Computed values

With DFT-PBE, we obtain for YInN<sub>2</sub> (yttrium indium nitride) (R-3m, rhombohedral) a volume of 13.9 Å³/atom.

Calculations on ordered Ga<sub>0.25</sub>Al<sub>0.75</sub>P<sub>0.5</sub>As<sub>0.5</sub> (P-4m2, tetragonal) with DFT-PBEsol yield a volume of 21.6 Å³/atom.

Measurements on unstrained InP (F-43m) find a volume of 25.03 Å³/atom (diffraction). Calculations on zinc-blende InP (F-43m) (+0.75% biaxial strain in the (111) plane) with WC yield a volume of 26.2 Å³/atom.

In experiments on unstrained BAs (F-43m), the volume is 13.63 Å³/atom (diffraction). Calculations on cubic BAs (F-43m) (+0.75% biaxial strain in the (001) plane) with DFT-PBE yield a volume of 14.2 Å³/atom.

In experiments on Ti3Sb (Pm-3n), the volume is 17.76 Å³/atom (diffraction). With SevenNet-0 (machine-learned potential), we obtain for Ti3Sb (Pm-3n) a volume of 17.8 Å³/atom.

In experiments on HfRh3 (Pm-3m), the volume is 14.96 Å³/atom (diffraction). Calculations on HfRh3 (Pm-3m) with MACE-MPA-0 (machine-learned potential) yield a volume of 15.5 Å³/atom.

Calculations on CdHgSe2 (P3m1) with DFT-PBEsol yield a volume of 28.7 Å³/atom.

Measurements on ReO3 (Pm-3m) find a volume of 13.02 Å³/atom (diffraction). With DFT-PBEsol, we obtain for cubic rhenium trioxide a volume of 13.2 Å³/atom.

With PET-OMat-S (machine-learned potential), we obtain for lithium zirconium nitride (P-3m1, trigonal) (+1% uniaxial strain along [11-20]) a volume of 10.3 Å³/atom.

Calculations on BaRh2 (Fd-3m) with DFT-PBEsol yield a volume of 19.5 Å³/atom.

Calculations on Nb<sub>4</sub>Si<sub>2</sub>CN (P-3m1, trigonal) with DFT (r2SCAN) yield a volume of 13.8 Å³/atom.

In experiments on ScN (Fm-3m), the volume is 11.39 Å³/atom (diffraction). With DFT (LDA), we obtain for rock-salt scandium nitride (Fm-3m, cubic) a volume of 10.8 Å³/atom.

Measurements on ScS (Fm-3m) find a volume of 17.23 Å³/atom (diffraction). Calculations on rock-salt scandium monosulfide with DFT (r2SCAN) yield a volume of 17.7 Å³/atom.

Measurements on AuZn (Pm-3m) find a volume of 16.23 Å³/atom (diffraction). Calculations on B2 AuZn (Pm-3m) with PET-OMat-S (machine-learned potential) yield a volume of 16.2 Å³/atom.

Measurements on HgBr2 (Cmc21) find a volume of 32.73 Å³/atom (diffraction). Calculations on mercuric bromide (R-3m, rhombohedral) with DFT (LDA) yield a volume of 27.8 Å³/atom.

Measurements on unstrained AlN (P63mc) find a volume of 10.43 Å³/atom (diffraction). Calculations on wurtzite AlN (P63mc) (+1.5% uniaxial strain along [11-20]) with PBE+D3 yield a volume of 10.5 Å³/atom.